{"formula": "AlCuNi6", "sg": "P4/mmm", "xc": "DFT-r2SCAN", "maximum atomic magnetic moment μ_max [Bohr magnetons]": 0.62, "magnetization [T]": 0.39, "Fermi-level spin polarization magnitude [%]": 50, "energy of the lowest non-ferromagnetic order relative to the ferromagnetic state [meV per magnetic atom]": 42}
{"formula": "post-perovskite IrCaO3", "xc": "DFT-r2SCAN", "remark": "the magnetic order is undecided", "maximum atomic magnetic moment μ_max [Bohr magnetons]": 0.41, "magnetization [T]": 0.00, "Fermi-level spin polarization magnitude [%]": 0.00, "energy of the lowest non-ferromagnetic order relative to the ferromagnetic state [meV per magnetic atom]": -2, "experiment": "saturation moment per atom = 0.008 μB (polycrystal, 5 K, SQUID magnetometry)"}
{"formula": "Rh3Fe3Ge2", "sg": "Pmmm", "xc": "DFT-r2SCAN", "maximum atomic magnetic moment μ_max [Bohr magnetons]": 3.25, "magnetization [T]": 1.15, "Fermi-level spin polarization magnitude [%]": 0.00, "energy of the lowest non-ferromagnetic order relative to the ferromagnetic state [meV per magnetic atom]": 5}
{"formula": "Sn2Co2Th", "sg": "P4/nmm", "xc": "DFT-r2SCAN", "maximum atomic magnetic moment μ_max [Bohr magnetons]": 1.36, "magnetization [T]": 0.00, "Fermi-level spin polarization magnitude [%]": 0.00}
{"formula": "Ge3VS8F48", "sg": "P-1", "xc": "r²SCAN+rVV10", "remark": "the magnetic order is undecided", "maximum atomic magnetic moment μ_max [Bohr magnetons]": 0.76, "magnetization [T]": 0.01, "energy of the lowest non-ferromagnetic order relative to the ferromagnetic state [meV per magnetic atom]": 0.0}
{"formula": "VRu2Ge", "sg": "Fm-3m", "xc": "DFT-r2SCAN", "remark": "the magnetic order is undecided", "maximum atomic magnetic moment μ_max [Bohr magnetons]": 1.04, "magnetization [T]": 0.22, "Fermi-level spin polarization magnitude [%]": 98, "energy of the lowest non-ferromagnetic order relative to the ferromagnetic state [meV per magnetic atom]": 4}
{"formula": "ZnNi6Ti", "sg": "Cmmm", "xc": "DFT-r2SCAN", "maximum atomic magnetic moment μ_max [Bohr magnetons]": 0.50, "magnetization [T]": 0.21, "Fermi-level spin polarization magnitude [%]": 61, "energy of the lowest non-ferromagnetic order relative to the ferromagnetic state [meV per magnetic atom]": 5}
{"formula": "Ir3Co7", "sg": "Amm2", "xc": "DFT-r2SCAN", "maximum atomic magnetic moment μ_max [Bohr magnetons]": 2.09, "magnetization [T]": 1.45, "Fermi-level spin polarization magnitude [%]": 50, "energy of the lowest non-ferromagnetic order relative to the ferromagnetic state [meV per magnetic atom]": 12}
{"formula": "YHf15Ti16Al16", "sg": "P-3m1", "xc": "DFT-r2SCAN", "maximum atomic magnetic moment μ_max [Bohr magnetons]": 0.54, "magnetization [T]": 0.00, "Fermi-level spin polarization magnitude [%]": 0.00, "energy of the lowest non-ferromagnetic order relative to the ferromagnetic state [meV per magnetic atom]": -4}
{"formula": "CaNbF6", "sg": "R-3m", "xc": "DFT-HSE06", "remark": "the magnetic order is undecided", "maximum atomic magnetic moment μ_max [Bohr magnetons]": 0.50, "magnetization [T]": 0.08, "energy of the lowest non-ferromagnetic order relative to the ferromagnetic state [meV per magnetic atom]": 0.0}
{"formula": "GaNi6Cr", "sg": "P4/mmm", "xc": "DFT-r2SCAN", "maximum atomic magnetic moment μ_max [Bohr magnetons]": 2.31, "magnetization [T]": 0.18, "Fermi-level spin polarization magnitude [%]": 79, "energy of the lowest non-ferromagnetic order relative to the ferromagnetic state [meV per magnetic atom]": 10}
{"formula": "BiZr2Sc", "sg": "I-4", "xc": "r²SCAN+rVV10", "remark": "the magnetic order is undecided", "maximum atomic magnetic moment μ_max [Bohr magnetons]": 0.19, "magnetization [T]": 0.06, "Fermi-level spin polarization magnitude [%]": 24, "energy of the lowest non-ferromagnetic order relative to the ferromagnetic state [meV per magnetic atom]": 2}
{"formula": "ZnNiAl4O8", "sg": "F-43m", "xc": "r²SCAN+U", "maximum atomic magnetic moment μ_max [Bohr magnetons]": 1.68, "magnetization [T]": 0.00, "energy of the lowest non-ferromagnetic order relative to the ferromagnetic state [meV per magnetic atom]": -2}
{"formula": "Co2Tm3Si3", "sg": "Cmcm", "xc": "DFT-r2SCAN", "remark": "4f moments left out", "maximum atomic magnetic moment μ_max [Bohr magnetons]": 1.05, "magnetization [T]": 0.00, "Fermi-level spin polarization magnitude [%]": 0.00, "energy of the lowest non-ferromagnetic order relative to the ferromagnetic state [meV per magnetic atom]": -5}
{"formula": "MoO5S", "sg": "P4/n", "xc": "DFT-HSE06", "remark": "the magnetic order is undecided", "maximum atomic magnetic moment μ_max [Bohr magnetons]": 1.06, "magnetization [T]": 0.00, "energy of the lowest non-ferromagnetic order relative to the ferromagnetic state [meV per magnetic atom]": -3}
{"formula": "Mn7CaBa16I48", "sg": "P-1", "xc": "r²SCAN+U+rVV10", "remark": "the magnetic order is undecided", "maximum atomic magnetic moment μ_max [Bohr magnetons]": 4.61, "magnetization [T]": 0.02, "energy of the lowest non-ferromagnetic order relative to the ferromagnetic state [meV per magnetic atom]": -1}